Computed values

Q: What does vdW-DF-C09 give for PdCu4 (I4/m)?
A: The N(E) within ~0.2 eV of EF is 0.311 states/eV per atom.

Task: estimate the BEEF-vdW result for Y3InO (Pm-3m).
Answer: N(E) within ~0.2 eV of EF 0.633 states/eV per atom, GH 46.19 GPa, Young's modulus (Voigt–Reuss–Hill average) 116.4 GPa, stiffness matrix element C11 139.1 GPa, stiffness matrix element C12 51.59 GPa and stiffness matrix element C44 47.87 GPa

Q: What does r²SCAN give for TaTiMn (Imma, no. 74)?
A: The N(E) within ~0.2 eV of EF is 0.644 states/eV per atom.

Task: estimate the HSE06 result for MoP (Pnma, no. 62).
Answer: N(E) within ~0.2 eV of EF 0.301 states/eV per atom

Q: What does LDA give for CsSn4Bi3 (P4/mmm, no. 123)?
A: The N(E) within ~0.2 eV of EF is 0.448 states/eV per atom.

Task: estimate the MS1 result for In2AlBi3 (Cm).
Answer: N(E) within ~0.2 eV of EF 0.404 states/eV per atom

Q: What does HSEsol give for CuZnIn2 (P6_3/mmc, no. 194) (cell parameters taken from IrZnIn2) (remark: doubtful)?
A: The N(E) within ~0.2 eV of EF is 0.221 states/eV per atom.

Q: What does rMS-RPBEl give for Sc2CoPd (P4/mmm, no. 123)?
A: The N(E) within ~0.2 eV of EF is 0.397 states/eV per atom, the mean Fermi velocity ⟨vF⟩ is 6.345 10⁵ m/s, the spin polarization around the Fermi energy is 30.65 % and the largest local magnetic moment (spin contribution) is 1.291 μ_B.

Task: estimate the HSE06 result for In2Te3 (R-3c, no. 167).
Answer: N(E) within ~0.2 eV of EF 0.094 states/eV per atom

Q: What does GGA-PBEsol give for Pd2Mg3 (P-3m1)?
A: The N(E) within ~0.2 eV of EF is 0.378 states/eV per atom, the GH is 31.73 GPa, the Young's modulus (Voigt–Reuss–Hill average) is 83.45 GPa, the stiffness matrix element C11 is 115.4 GPa, the stiffness matrix element C12 is 60.09 GPa and the stiffness matrix element C13 is 47.11 GPa.

Task: estimate the HSE06 result for ScCu4In (F-43m).
Answer: N(E) within ~0.2 eV of EF 0.091 states/eV per atom

Task: estimate the vdW-DF-cx result for VWIrNi (Pmmm, no. 47).
Answer: N(E) within ~0.2 eV of EF 0.593 states/eV per atom and mean Fermi velocity ⟨vF⟩ 4.664 10⁵ m/s

Task: estimate the r2SCAN+D3(BJ)+SOC result for Ca2Al3 (Fdd2, no. 43).
Answer: N(E) within ~0.2 eV of EF 0.465 states/eV per atom

Q: What does SOGGA give for CuVO3 (Cmcm, no. 63)?
A: The N(E) within ~0.2 eV of EF is 0.309 states/eV per atom.

Q: What does LDA give for CsCl-type RhIn (Pm-3m, no. 221)?
A: The N(E) within ~0.2 eV of EF is 0.612 states/eV per atom and the mean Fermi velocity ⟨vF⟩ is 4.020 10⁵ m/s.

Q: What does rev-vdW-DF2 give for WTiSiGe3 (C2, no. 5)?
A: The N(E) within ~0.2 eV of EF is 0.376 states/eV per atom.

Q: What does r²SCAN give for NbW3 (Immm, no. 71) (pressurized to 8 GPa)?
A: The N(E) within ~0.2 eV of EF is 0.365 states/eV per atom and the mean Fermi velocity ⟨vF⟩ is 8.205 10⁵ m/s.

Task: estimate the HSE06 result for Ti2ZrNi (P4/mmm, no. 123) (cell parameters taken from Ti2NbNi).
Answer: N(E) within ~0.2 eV of EF 0.571 states/eV per atom and mean Fermi velocity ⟨vF⟩ 3.724 10⁵ m/s

Q: What does AM05 give for Mn2GeSe4 (Cmmm, no. 65) (cell parameters taken from Mn2SnSe4)?
A: The N(E) within ~0.2 eV of EF is 0.350 states/eV per atom and the largest local magnetic moment (spin contribution) is 4.187 μ_B.

Task: estimate the vdW-DF-cx result for Cd2SnSiAs4 (I-42m, no. 121) (+2.4% strain applied along the [100] axis).
Answer: N(E) within ~0.2 eV of EF 0.117 states/eV per atom

Task: estimate the WC result for Hf2TiCN2 (Imm2, no. 44).
Answer: N(E) within ~0.2 eV of EF 0.314 states/eV per atom

Q: What does r2SCAN+D3(BJ) give for rock-salt ZrN (Fm-3m, no. 225) (+1.5% (111) biaxial strain)?
A: The N(E) within ~0.2 eV of EF is 0.322 states/eV per atom, the mean Fermi velocity ⟨vF⟩ is 10.28 10⁵ m/s, the Drude plasma energy ħω_p averaged over directions is 8.788 eV, the basal-plane Drude plasma energy ħω_p is 8.776 eV, the bare c-axis plasma frequency ωp,c is 8.811 eV and the orientationally averaged ρλ figure of merit is 6.782 10⁻¹⁶ Ω m².
When ZrN (Fm-3m) is measured, the plasma energy is 8.08 eV (film, Drude-Lorentz fit to a published dielectric function) and the plasma energy is 7.35 eV (film, 295 K, Drude-Lorentz fit to published optical spectra).

Q: What does AM05 give for Sr2FeCuO6 (R-3, no. 148)?
A: The N(E) within ~0.2 eV of EF is 0.501 states/eV per atom, the spin polarization around the Fermi energy is -33.61 % and the largest local magnetic moment (spin contribution) is 2.404 μ_B.

Task: estimate the LDA result for CoSi (Pnma) (+2.4% biaxial strain in the (001) plane).
Answer: N(E) within ~0.2 eV of EF 0.714 states/eV per atom